DFT results

[DFT (PBEsol)] CuPt-ordered InGaSb2: atomic volume = 32 Å^3/atom
[MACE-MPA-0 (machine-learned potential)] Sr2NbTiO6 in I4/m: atomic volume = 13 Å^3/atom
[HSE06@PBE] spinel Lu2CdSe4, +1.5% (110) biaxial strain: calculated band gap = 1.4 eV
[r2SCAN meta-GGA] Cu in Fm-3m: atomic volume = 11 Å^3/atom [observed: volume = 11.50 Å³/atom (diffraction)]